{"formula": "Al₆Cu₂AgPt", "sg": "No. 156", "xc": "r2SCAN", "volume per atom [Å³/atom]": 15.7}
{"formula": "Al2TaC2", "sg": "C2/m", "case": "Immm order", "xc": "PBEsol", "volume per atom [Å³/atom]": 11.8}
{"formula": "TiSnSSe3", "sg": "Cm", "xc": "r²SCAN+rVV10", "volume per atom [Å³/atom]": 24.1}
{"formula": "rutile SnO2", "sg": "P42/mnm", "xc": "r²SCAN+rVV10", "volume per atom [Å³/atom]": 12.0, "expt.": "volume = 11.92 Å³/atom (diffraction)"}
{"formula": "AlNb₂C MAX phase", "xc": "HSE06", "electronic density of states near the Fermi level (within about 0.2 eV) [states/eV per atom]": 0.330, "Hill-averaged shear modulus G_H [GPa]": 124.2, "Young's modulus (Voigt–Reuss–Hill average) [GPa]": 304.2, "C11 [GPa]": 329.1, "C12 [GPa]": 98.77, "C13 [GPa]": 120.9, "expt.": "shear modulus = 117 GPa, Young's modulus = 286 GPa (polycrystal, ultrasonic speeds of sound)"}
{"formula": "Hf₄O", "sg": "No. 221", "xc": "MACE-MPA-0 (machine-learned potential)", "isotropic aggregate V_P [km s⁻¹]": 3.985, "isotropic aggregate V_S [km s⁻¹]": 2.009, "Θ_D (elastic) [K]": 256.1}
{"formula": "In₃AgAs₂Te₂", "sg": "No. 115", "case": "+2.25% shear, axes [001] and [100]", "xc": "LDA", "elastic strain energy [meV/atom]": 1.195, "tangential stress [GPa]": 0.578}
{"formula": "Al₄Ga₃InSb₈", "sg": "No. 160", "xc": "MACE-MPA-0+D3(BJ) (machine-learned potential)", "C44 [GPa]": 20.39, "Poisson's ratio (Voigt–Reuss–Hill average)": 0.312, "empirically estimated Vickers hardness [GPa]": 3.623, "isotropic aggregate V_P [km s⁻¹]": 4.209, "isotropic aggregate V_S [km s⁻¹]": 2.202, "Θ_D (elastic) [K]": 237.4}
{"formula": "HgPb₅S₆", "sg": "No. 12", "case": "biaxial ε_∥ = -0.8%, (001) plane", "xc": "HSE06", "calculated minimum direct band gap [eV]": 1.419, "elastic strain energy [meV/atom]": 0.859, "half-trace of the in-plane stress tensor (compression negative) [GPa]": -0.623}
{"formula": "Sc3FeIn", "sg": "Pm-3m", "case": "on the lattice of La3FeIn", "xc": "PBEsol", "electronic density of states near the Fermi level (within about 0.2 eV) [states/eV per atom]": 1.139, "largest single-site spin moment (m_max) [Bohr magnetons]": 0.000}
{"formula": "AlIn₄N₃Sb₂", "sg": "No. 44", "xc": "PBEsol", "remark": "without LO-TO splitting", "highest-frequency Γ mode without LO–TO splitting [1/cm]": 633}
{"formula": "Ag₂Sr₂PSb", "sg": "No. 187", "xc": "MACE-MPA-0 (machine-learned potential)", "volume per atom [Å³/atom]": 26.2}
{"formula": "La₂SrSe₂F₄", "sg": "No. 139", "xc": "r2SCAN", "m_e* [m0]": 0.54}
{"formula": "LaTiAl2O6", "sg": "P-3m1", "xc": "MS0", "net spin moment [μB per atom]": 0.10}
{"formula": "LaCuO3", "sg": "R-3c", "case": "+1% biaxial strain in the (0001) plane, other dimensions held", "xc": "vdW-DF-cx", "electronic density of states near the Fermi level (within about 0.2 eV) [states/eV per atom]": 0.290, "elastic strain energy [meV/atom]": 2.817, "half-trace of the in-plane stress tensor (compression negative) [GPa]": 3.591}
{"formula": "Zn₂Li₂Sr₃Sb₄", "sg": "No. 164", "xc": "PBEsol", "ΔE_f [eV per atom]": -0.73}
{"formula": "SnCdPb₃Te₅", "sg": "No. 160", "xc": "LDA", "calculated energy band gap [eV]": 0.35}
{"formula": "AgCo₄Ir₃", "sg": "No. 8", "xc": "PBEsol", "electronic density of states near the Fermi level (within about 0.2 eV) [states/eV per atom]": 1.032, "spin polarization near the Fermi level [%]": -24.38, "largest single-site spin moment (m_max) [Bohr magnetons]": 1.776}
{"formula": "CoLa₃O", "sg": "No. 221", "xc": "MVS", "net spin moment [μB per atom]": 0.29}
{"formula": "Rb2WBr2I4", "sg": "I4/mmm", "xc": "HSE06", "remark": "doubtful: a missing or small moment may come from starting with too little spin, or none", "calculated minimum direct band gap [eV]": 0.475}
{"formula": "CoRh", "sg": "Pnma", "case": "on the lattice of CoNi", "xc": "HSEsol", "remark": "doubtful: it relaxed to a cell whose proportions differ from the given one's by over 8%", "calculated energy band gap [eV]": 0.00}
{"formula": "Pb2HfTiO6", "sg": "I4/mmm", "xc": "DD-RSH-CAM", "calculated energy band gap [eV]": 3.91}
{"formula": "AlFeO₄", "sg": "No. 14", "case": "at the lattice parameters of RuAlO₄", "xc": "BEEF-vdW", "net spin moment [μB per atom]": 0.50}
{"formula": "FeNb₄Ta₃", "sg": "No. 123", "case": "NM calculation", "xc": "r2SCAN", "electronic density of states near the Fermi level (within about 0.4 eV) [states/eV per atom]": 1.016}